Task: estimate the DFT (PBEsol) result for In2GaNAs2 (Cm).
Answer: atomic volume 21.5 Å³ per atom

Task: estimate the DFT (PBEsol) result for rutile niobium(IV) oxide (P4_2/mnm).
Answer: calculated density 5.968 g/cm3, average nearest-neighbor distance 2.008 angstrom, cell parameter a 4.911 angstrom, lattice parameter c 2.882 angstrom and average of the 6 shortest interatomic distances from the Nb site 2.039 angstrom
When NbO2 (P42/mnm) is measured, the density is 5.9 g/cm³ (rutile type) and a = 4.846, c = 3.031 Å (rutile, high-temperature form).

Task: estimate the MACE-MPA-0 (machine-learned potential) result for YCo3AlSi (P6/mmm).
Answer: G_VRH 74.46 GPa, Young's modulus (Voigt–Reuss–Hill average) 189.4 GPa, Γ-point frequency of the computational cell's topmost phonon branch 432.6 cm^-1 and energy relative to the P63/mmc ordering -15.96 meV per atom

Q: What does CHGNet 0.3.0 (machine-learned potential) give for B1 lanthanum monosulphide (remark: without LO-TO splitting)?
A: The top zone-centre optical mode is 172 cm^-1.

Task: estimate the PET-OMat-S (machine-learned potential) result for TiMo2N3 (P-3m1).
Answer: elastic constant C44 232.2 GPa

Q: What does mBJ give for MgGeSSe (R3m) (remark: doubtful)?
A: The electron effective mass is 0.31 m0.

Q: What does DFT (PBE) give for PtCuAl3 (P-3m1)?
A: The N(E) within ~0.2 eV of E_F is 0.175 states/eV per atom.

Task: estimate the DFT (PBE) result for Ni2AuSn (P4/mmm) (+1.2% biaxial strain in the (001) plane).
Answer: ε_zz (z normal to the (001) plane) -1.925 %

Task: estimate the PET-OMAD-S (machine-learned potential) result for beryllium (Be) (P6_3/mmc) (at 4 GPa).
Answer: lowest ω_opt(Γ) (< 0 if imaginary) 478.2 cm^-1

Task: estimate the DFT (PBE) result for WP2 (Cmc21) (+3.6% shear strain between [010] and [001]).
Answer: N(E) within ~0.2 eV of E_F 0.184 states/eV per atom

Q: What does RPBE give for SrZrPt2Bi2 (R3m) (+0.75% biaxial strain in the (0001) plane)?
A: The N(E) within ~0.2 eV of E_F is 0.106 states/eV per atom.

Q: What does DFT (PBE) give for alpha-NaS (P-62m)?
A: The atomic volume is 22.9 Å³ per atom.
When NaS (R-3m) is measured, the volume is 26.23 Å³/atom (diffraction).

Q: What does vdW-DF-C09 give for MgZn2S2Se (P3m1) (-3% biaxial strain in the (0001) plane)?
A: The atomic volume is 21.2 Å³ per atom.

Q: What does PBEsol+D3(BJ) give for Al4SbAs3 (P-43m) (remark: doubtful)?
A: The direction-averaged optical dielectric constant is 10.44 and the directionally averaged long-wavelength refractive index is 3.232.

Q: What does DFT (PBE) give for Ba2SrPBi (P4/mmm)?
A: The cell parameter a is 4.497 angstrom, the lattice parameter c is 9.719 angstrom, the calculated density is 5.088 g/cm3 and the average nearest-neighbor distance is 3.226 angstrom.

Q: What does DFT (PBE) give for Ta3NbO10 (Pm) (+1.5% uniaxial strain along [001])?
A: The strain energy E_s is 2.135 meV per atom and the longitudinal stress in uniaxial tension (+) or compression (−) is 3.378 GPa.